First-principles data

- A15 V3Pt (space group Pm-3n): DFT-r2SCAN (remark: without LO-TO splitting) top zone-centre optical mode 273 cm⁻¹
- NS (space group P2_1/c), under 6 GPa pressure: PBEsol+D4 (remark: doubtful: a label or description may not fit the structure that was computed) calculated electronic band gap 0.78 eV
- B1 SrO, under biaxial strain of -0.8% in the (001) plane: rigid-ion Morse (force field) atomic volume 16.8 A^3/atom [experiment: unstrained SrO (Fm-3m): volume 14.99 Å³/atom (diffraction)]
- Zr2V2CN3 (space group Cmmm): DFT-HSE06 electronic density of states near the Fermi level (within about 0.2 eV) 0.269 states/eV per atom
- MgCuAl (space group Imma), under 5 GPa pressure: DFT-r2SCAN (remark: without LO-TO splitting) top zone-centre optical mode 481 cm⁻¹
- TaNbW3 (space group I4mm): DFT-r2SCAN atomic volume 16.6 A^3/atom
- CaH4S2Br2 (space group C2/m): DFT-PBEsol (remark: without LO-TO splitting) top zone-centre optical mode 2446 cm⁻¹
- CsLaO2 (space group R3m): DFT-PBEsol static dielectric constant 20.3
- AlZr2Au3 (space group P4/mmm): DFT-PBEsol formation energy per atom -0.54 eV atom⁻¹
- AgCNS (space group C2/c), at 8 GPa: DFT-PBEsol calculated electronic band gap 1.55 eV [experiment: AgCNS (C2/c): band gap 3.4 eV (powder, nanostructure, diffuse reflectance)]
- In2Ga2AsSb3 (space group Pmm2): PET-OMAD-S (machine-learned potential) (remark: without LO-TO splitting) top zone-centre optical mode 218 cm⁻¹
- AlScIn2N4 (space group Cmmm): DFT-r2SCAN atomic volume 11.3 A^3/atom